According to SOGGA11, rhombohedral ZnPdPt<sub>2</sub>Mg<sub>4</sub> (R-3m) has a mean atomic volume of 16.5 Å^3/atom.

According to DFT-r2SCAN, tetragonal CdAuSrGe<sub>2</sub> (I-4m2) has a mean atomic volume of 22.3 Å^3/atom.

At the rMS-RPBEl level, monoclinic SnAu (P2<sub>1</sub>/m) shows a mean atomic volume of 21.7 Å^3/atom. Experimentally, SnAu (P63/mmc) has a volume of 22.35 Å³/atom (diffraction).

According to DFT-PBEsol, Pb2FeMoO6 (Fm-3m) has a mean atomic volume of 12.4 Å^3/atom.

According to DFT-HSE06, HgZnO2 (R-3m) has a mean atomic volume of 13.7 Å^3/atom.

At the DFT-HSE06 level, cubic NaCs<sub>2</sub>SbBr<sub>6</sub> (Fm-3m) shows a mean atomic volume of 37.4 Å^3/atom.

According to DFT-r2SCAN, monoclinic Fe<sub>2</sub>Ca<sub>2</sub>N<sub>3</sub> (C2/m) (-0.8% uniaxial deformation along [010]) has a mean atomic volume of 12.2 Å^3/atom.

At the DFT-PBEsol level, monoclinic PtI<sub>2</sub>Br (C2/c) ((001) in-plane biaxial strain of +1%) shows a mean atomic volume of 31.2 Å^3/atom.

According to rev-vdW-DF2, monoclinic HfSbTe<sub>4</sub> (P2/m) has a mean atomic volume of 31.8 Å^3/atom.

According to MACE-MPA-0 (machine-learned potential), trigonal Cu<sub>4</sub>Co<sub>3</sub>Ta<sub>3</sub> (P3m1) has a mean atomic volume of 13.8 Å^3/atom.

At the MACE-MPA-0 (machine-learned potential) level, Ta2WMo6 (C2/m) (+2% uniaxial strain along [001]) shows a mean atomic volume of 16.4 Å^3/atom.

At the DFT-PBEsol level, orthorhombic AlV<sub>5</sub>C<sub>2</sub> (Immm) shows a mean atomic volume of 11.2 Å^3/atom.

At the optB88-vdW level, rhombohedral CdNa<sub>4</sub>As<sub>2</sub> (R-3m) ((0001) in-plane biaxial strain of -1.2%) shows a mean atomic volume of 27.7 Å^3/atom.

At the DFT-HSE06 level, rhombohedral ZrPbLa<sub>2</sub>O<sub>6</sub> (R3) shows a mean atomic volume of 16.4 Å^3/atom.

At the PET-OMAD-S (machine-learned potential) level, higher manganese silicide Mn<sub>4</sub>Si<sub>7</sub> shows a mean atomic volume of 11.6 Å^3/atom. As measured, it has a volume of 12.12 Å³/atom (diffraction).

At the PET-OMat-S (machine-learned potential) level, orthorhombic Co<sub>6</sub>RhRu (Pmm2) ((001) in-plane biaxial strain of -1%) shows a mean atomic volume of 11.6 Å^3/atom.